Calculations on a single Mo adatom on Ru(0001) with Ge in a quarter of its top layer with transition-state theory on r2SCAN+rVV10 with PBEsol's prefactor (remark: not checked against measurements; the slab's magnetism may be an artefact; the added element's arrangement is assumed) yield an adatom hop rate per path along the easy diffusion direction at 25 °C of 460 s⁻¹, an adatom hop rate per path along the easy diffusion direction at 100 °C of 43000 s⁻¹, an adatom hop rate per path along the easy diffusion direction at 250 °C of 7.6e+06 s⁻¹ and an adatom hop rate per path along the easy diffusion direction at 400 °C of 1.3e+08 s⁻¹.

Calculations on a freestanding (010)-oriented antipolar Pbca ZrO2 thin film with a thickness of 6 cation layers (bare slab, Miller indices for a 10.1 × 5.3 × 5.1 Å cell) with one-shot HSE06 on r2SCAN+rVV10 orbitals and geometries (remark: not checked against measurements; the k-mesh can miss a band edge) yield an electron affinity (EA) based on the bulk conduction band edge, averaged over the top and bottom surfaces of 4.11 eV.

With r2SCAN, we obtain for an O vacancy with added N near the interface of amorphous HfO2 on amorphous In3GaZn2O8 (2.9 Å into the amorphous In3GaZn2O8 from interface 1) (remark: one site in one model; the glass itself may hold the carrier; includes a wider rearrangement of the stack; its depth differs with its charge; the same calculation in HSE06 missed its lab check) a +4/+3 trap level above the valence band edge of amorphous In3GaZn2O8 of 0.07 eV.

Calculations on single Ag atom on freestanding monolayer 1H-TaS2 with a V_Ta defect with r2SCAN+rVV10 on rev-vdW-DF2 geometries (remark: this method missed its lab check; noisy, as this method makes the sheet falsely magnetic) yield a binding energy at the global-minimum site with respect to the free atom, positive if bound of 4.11 eV, an ETS − E_free atom for penetration through the sheet of -3.12 eV, an energy change from an adatom on the pristine sheet to the most stable site of -2.04 eV and a saddle-point energy for permeation through the sheet, relative to an adatom on the pristine sheet of -1.05 eV.

With r2SCAN-D4//ωB97X-D3(BJ), we obtain for gaseous RhOCl (name: chlorooxorhodium) (remark: not checked against measurements; a ground state's spin is unsure) an IE_ad of 9.77 eV.

Calculations on Ca-doped SrZrO3 perovskite (6 Ca replacing Sr per 8 f.u.) (single SQS, zero stress, space group P21/m, pseudocubic axes a ≤ b ≤ c) with PBEsol (remark: the same calculation in r2SCAN+rVV10 missed its lab check) yield a soft-mode wavenumber along a of 93 1/cm, a b-axis soft-mode frequency of 104 1/cm, a wavenumber of the soft transverse optical phonon polarised along c of 187 1/cm, a fraction of the a-axis ionic permittivity due to the soft mode of 0.55, a proportion of the ionic dielectric response along b arising from the soft phonon of 0.15 and a soft-mode fraction of the ionic dielectric constant along c of 0.17.

Calculations on the band of the scissor of SiH2 bonded to two O (one mode per cell) at the reacting site after the step O-SiH2I* + H2O → O-SiH2(OH)* + HI (earlier: SiH2I2 binds at O-H and loses I as HI) on Q³ α-cristobalite SiO2(101) surface (4.9 SiOH nm⁻²) (cell covering 1.6 square nanometres) with PBEsol (remark: such values missed their lab check in r2SCAN+rVV10; the product may have lower forms) yield a harmonic frequency ω of 931 1/cm.

Calculations on RuO4 on a (2×1)-O overlayer at threefold hollows on Mo(110), θ_O = 1/2 ML (coverage 0.89 per nm², reacted: split into RuO3 (on Mo) and O (on Mo), 1 Ru-O bond opened) with rev-vdW-DF2 (remark: not checked against measurements; other products may be lower) yield a reactive adsorption energy relative to the gas-phase molecule (negative = exothermic) of -6.13 eV.

Calculations on the transition state in the aqueous oxidation of the Si-Si bond of SiH2(SiH3)-SiH3 (a cluster model of silicon) by H2O2 with HCl (3 further explicit waters, etchant at 1 mol/L, its parts already together, one-step oxidation; at this point: 2 Si-O bonds form, Si-Si breaks, O-O breaks and H transfer) with B3LYP-D4/C-PCM yield an interatomic distance r(Si-Si) for the bond to the departing group of 2.447 Å, a magnitude of the imaginary vibrational frequency of 617 1/cm, a length of the forming Si–O bond of 2.641 Å and an angle between the incoming and leaving groups at the reaction center of 48 deg.

With transition-state theory on RPBE//r2SCAN+rVV10, we obtain for the reaction N-SiH2Cl* + N2H4 → N-SiH2(NHNH2)* + HCl (co-reactant's ligand exchange; following N-H* + SiH2Cl2 → N-SiH2Cl* + HCl; the grafted Si is bonded to one NH of the surface) on β-Si3N4(0001) surface with 6.0 NH2/nm² and 6.0 NH/nm² (cell cross-section 1.50 nm² parallel to the surface) (remark: r2SCAN+rVV10 missed its lab check on barriers; the products lie above the transition state) a log10 of the reaction rate per free site in s⁻¹ from the gas at 1 Torr and 100 °C of -10.5, a log10 of the reaction rate per free site in s⁻¹ from the gas at 1 Torr and 200 °C of -8.2, a log10 of the reaction rate per free site in s⁻¹ from the gas at 1 Torr and 300 °C of -6.7 and a log10 of the reaction rate per free site in s⁻¹ from the gas at 1 Torr and 400 °C of -5.6.

With HSE06, we obtain for H_i near the m-HfO2(001)/a-SiO2 interface (3.2 Å into the amorphous SiO2 from interface 2, bonded to 1 O at charge +1, bonded to 1 Si at charge -1, Fermi level at the VBM of monoclinic HfO2, against H2 molecules) (remark: one site in one model; not checked against measurements) a formation energy (q = 0) of 2.29 eV.

With r2SCAN, we obtain for a Zn atom (neighbours O at 1.86, 2.07 and 2.10 Å; H at 1.59 Å; nearest metal Ga at 2.72 Å; 1.59 Å from the defect) at interstitial H (charge -1; as H on metal; nearest metals Zn at 1.6 Å, Zn at 1.7 Å, Ga at 2.5 Å, Ga at 2.8 Å and In at 3.5 Å) in am-InGaZnO4 (remark: such values missed their lab check; a learned potential made the glass; usually not the lowest form at this charge; includes a lasting rearrangement of the glass) a QCC C_Q for Zn-67 of -31.6 MHz and an asymmetry parameter η of the electric field gradient tensor of 0.84.

Calculations on gaseous P(SiH3)⁺ (rearranged, cation of: (silyl)phosphorus) with ωB97M-V//ωB97X-D3(BJ) yield a lowest-energy spin multiplicity of 2.

With transition-state theory on optB88-vdW//r2SCAN+rVV10 (no better than guessing on published processes), we obtain for the initial uptake of tetrakis(dimethylamido)hafnium after the inhibitor (dimethylamino)trimethylsilane (100 Pa; a full layer wherever it stays) on bare W(110) versus hydroxylated wurtzite ZnO(0001), with 5.6 bridging OH per nm² (precursor at 10 Pa) (remark: r2SCAN+rVV10 missed its lab check on sticking probabilities; first steps on ideal surfaces, not a film's selectivity; this approach missed its lab check on selectivity; uptake on W(110) may be too high) a log10 of the ratio of the uptake rate on W(110) to that on ZnO at 350 °C of -10.9.

Calculations on an O atom (of a hydroxyl; neighbours Zn at 1.96 Å (which has 4 O), Zn at 2.03 Å (5 O), Zn at 2.07 Å (5 O); H at 1.017 Å; 1.02 Å from the defect) at interstitial H (charge +1; as a hydroxyl; nearest metals Zn at 2.2 Å, Zn at 2.4 Å, Zn at 2.5 Å, In at 2.6 Å and In at 2.7 Å) in amorphous indium zinc oxide with an atomic In:Zn ratio of 1:1 (spectral broadening 1 eV, measured ZnO peak used as the energy calibration standard) with r2SCAN with a full core hole (remark: not checked against measurements; a learned potential made the glass; includes a lasting rearrangement of the glass) yield an O K-edge XANES peak height (absolute cross section, peak 1 of 3) of 0.83 Mb, an O K-edge absorption cross section at the 2nd of 3 peaks of 1.45 Mb and a maximum cross-section of the 3rd of 3 peaks in the O K-edge absorption spectrum of 1.40 Mb.

With r2SCAN, we obtain for 4H-SiC (P63mc) doped with antimony to 1.0×10²¹ cm⁻³ (2.08% of the silicon sites) (dopants: neutral and periodic, site: hexagonal, neighbors: 4 C, lattice: undoped r2SCAN, site symmetry: 3m, SOC: off) (remark: not checked against measurements; another form is close in energy, and other methods may prefer it) a Fermi energy referenced to the CBM (RBA, dopant-free host, same electron density) of 0.331 eV and a DOS at the Fermi level in the rigid-band approximation (undoped host, same electron density) of 6.6e+21 per eV per cm³.

With PBEsol (partly with r2SCAN force constants) + T-matrix and Boltzmann transport, we obtain for F_P in zinc-blende indium(III) phosphide (space group F-43m) (q = +2, F relaxed off-site, no electron–phonon scattering, defect density 1e20 cm⁻³) (remark: the same calculation in r2SCAN missed its lab check on dopants that give free carriers; the defect's scattering is probably a little low; rough, as an atom is too loosely held to be harmonic) a lattice thermal conductivity at 300 K with defect scattering from force-constant changes only of 11.2 W m⁻¹ K⁻¹.

With r2SCAN+rVV10, we obtain for ZnO with 4.17% cation-site Sc doping compensated by 2.08% cation-site vacancies in the layered-hexagonal (h-BN-type) phase, layers held planar (0 GPa, Zn45Sc2O48 quasirandom supercell, single configuration) (remark: not checked against measurements) an E − Ewz of 77.5 meV per formula unit.

Calculations on the initial uptake of (cyclopentadienyl)tris(dimethylamido)hafnium with no inhibitor on clean Cu(111) vs. amorphous Ta2O5 with 4.7 OH/nm² (10 Pa precursor partial pressure) with transition-state theory on r2SCAN+rVV10 (no better than guessing on published processes) (remark: this method missed its lab check on sticking probabilities; first steps on ideal surfaces, not a film's selectivity; one patch of a glass that a learned potential made; the slab has a lower form; this approach missed its lab check on selectivity; uptake on Cu(111) may be too high; uptake on Ta2O5 may be too high) yield a log10 of the ratio of the uptake rate on Cu(111) to that on Ta2O5 at 150 °C of 0.0, a log10 of the ratio of the uptake rate on Cu(111) to that on Ta2O5 at 250 °C of -0.1 and a log10 of the ratio of the uptake rate on Cu(111) to that on Ta2O5 at 350 °C of -0.8.

Calculations on the gas-phase ion-pair formation e⁻ + AsH2 → AsH⁺ + H⁻ + e⁻ with r2SCAN-D4//ωB97X-D3(BJ) (remark: not checked against measurements) yield a 0 K thermochemical threshold energy of 12.05 eV.

Calculations on OH adsorbed at the Ni-terminated (100) face of δ-Ni2Si, with axes b < a < c with r2SCAN+rVV10//rev-vdW-DF2 (remark: the same calculation in rev-vdW-DF2 missed its lab check) yield a formation energy with H2O(g) and H2(g) as reference states of -0.80 eV.

Calculations on NO adsorbed on Si(111), with one H on each top Si atom (coverage 0.87 per nm², reacted: its N on 2 Si, inserted into a surface bond, and in the surface 1 Si-Si bond opened) with rev-vdW-DF2//r2SCAN+rVV10 (remark: not checked against measurements; other products may be lower) yield a reactive adsorption energy relative to the gas-phase molecule (negative = exothermic) of -0.46 eV.

With HSE06, we obtain for H_i in trigonal LN (using elemental reference phases for the atomic chemical potentials) (remark: a lower state may be missing; not checked against measurements) a midgap formation energy of -0.85 eV, a favoured charge state with the Fermi energy at the middle of the band gap of 1 e, a ΔEf(q = +1) with the Fermi energy at the VBM of -3.46 eV, a ΔEf(q = 0) with the Fermi energy at the VBM of 1.05 eV and a ΔEf(q = -1) with the Fermi energy at the VBM of 5.83 eV.

Calculations on B2 ScZn (space group Pm-3m) with r2SCAN+rVV10//rev-vdW-DF2 (remark: not checked against measurements; counts from a magnetic state of an element, which rev-vdW-DF2 finds nonmagnetic) yield a heat of formation of -0.4 eV atom⁻¹. Experimentally, it has a formation enthalpy of -83 kJ/mol (298 K, high-temperature direct synthesis calorimetry).